Heusler LiAg2In: calculated and measured properties

Volume. Measurements give 17.72 Å³/atom (diffraction). Calculations give 17.98 Å³/atom with HISS, 17.43 Å³/atom with AM05, 18.16 Å³/atom with optB88-vdW, 18.03 Å³/atom with HSE06, 17.21 Å³/atom with TM, 17.74 Å³/atom with r²SCAN, 18.32 Å³/atom with PBE, 18.28 Å³/atom with MACE-MPA-0 (machine-learned potential), 19.56 Å³/atom with LAK, 17.72 Å³/atom with r2SCAN+SOC, 18.61 Å³/atom with rVV10, 17.29 Å³/atom with WC, 17.21 Å³/atom with PBEsol and 16.53 Å³/atom with LDA.

Lattice constant a. In the lab it is 6.57 Å (290 K, X-ray powder diffraction). Calculations give 6.571 Å with r²SCAN, 6.636 Å with PBE and 6.506 Å with PBEsol.